Ge5Si9 (space group Imm2, orthorhombic) / DFT-PBEsol (remark: doubtful: the gap is so narrow that the bands may be inverted) / mh* (harmonic average over directions): 0.175 m₀
CoIrRuW (space group Pmmm, orthorhombic), -0.75% uniaxial deformation along [100] / DFT-PBE / N(E) within ~0.2 eV of EF: 0.513 states/eV per atom / mean Fermi velocity ⟨vF⟩: 4.755 10⁵ m/s
SnHfMg2O6 (space group P4/mmm, tetragonal) / DFT-PBE / electron band mass: 0.24 m₀
ordered MnSe0.5Te0.5 (space group C222, orthorhombic) / DFT-r2SCAN (remark: doubtful: it includes the strain energy of another functional's geometry) / formation energy per atom: -0.74 eV/atom
B2PSb (space group R3m, rhombohedral) / DFT (LDA) / calculated direct band gap: 1.536 eV
FeAg (space group R-3m), -0.8% biaxial strain in the (10-10) plane / WC / calculated band gap: 0.00 eV
VW2Ti3N6 (space group Amm2, orthorhombic), under 6 GPa pressure / MS2 / N(E) within ~0.4 eV of EF: 0.367 states/eV per atom
TiWGe (space group P-62m) / DFT-PBE (remark: doubtful: it includes the strain energy of another functional's geometry) / formation energy per atom: -0.21 eV/atom
Al2GaIn2N5 (space group R3m, rhombohedral), biaxial ε∥ = -2.4%, (0001) plane / DFT-PBEsol / strain energy per atom: 16.90 meV atom⁻¹ / half-trace of the in-plane stress tensor (compression negative): -9.120 GPa
La2CuVO6 (space group P4/mmm) / DFT-PBEsol / mass density: 6.985 g/cm3 / average nearest-neighbor distance ⟨dNN⟩: 2.047 angstrom / a-axis lattice constant: 3.792 angstrom / unit-cell parameter c: 8.075 angstrom / avg. NN distance at the Cu site (6 neighbors): 1.975 angstrom
Sn7Si5 (space group C2, monoclinic) / DFT-PBEsol / isotropic aggregate VS: 2.674 km/s / θD from the mean sound velocity: 291.0 K
Cu2AlB2 (space group Cmmm) / DFT-PBE / V/N: 10.7 A^3/atom
AlPtCo2 (space group Pmmm, orthorhombic) / EAM (force field) / V/N: 13.2 A^3/atom
GaCaLi (space group P-6m2, hexagonal), biaxial ε∥ = -0.8%, (0001) plane / DFT-PBEsol / N(E) within ~0.2 eV of EF: 0.860 states/eV per atom / strain energy per atom: 0.742 meV atom⁻¹ / half-trace of the in-plane stress tensor (compression negative): -0.665 GPa
WMoTe4 (space group P-3m1), +2% biaxial strain in the (0001) plane / rev-vdW-DF2 / a-axis lattice constant: 3.605 angstrom / unit-cell parameter c: 27.89 angstrom / mass density: 8.358 g/cm3 / average nearest-neighbor distance ⟨dNN⟩: 2.747 angstrom / d_min(W–first shell): 2.749 angstrom / maximum first-shell W–neighbour separation r_max: 2.749 angstrom
fcc Ag, under 9 GPa pressure / DFT-r2SCAN / V/N: 16.1 A^3/atom; vs lab value: Ag (Fm-3m) at ambient pressure: volume 17.06 Å³/atom (diffraction)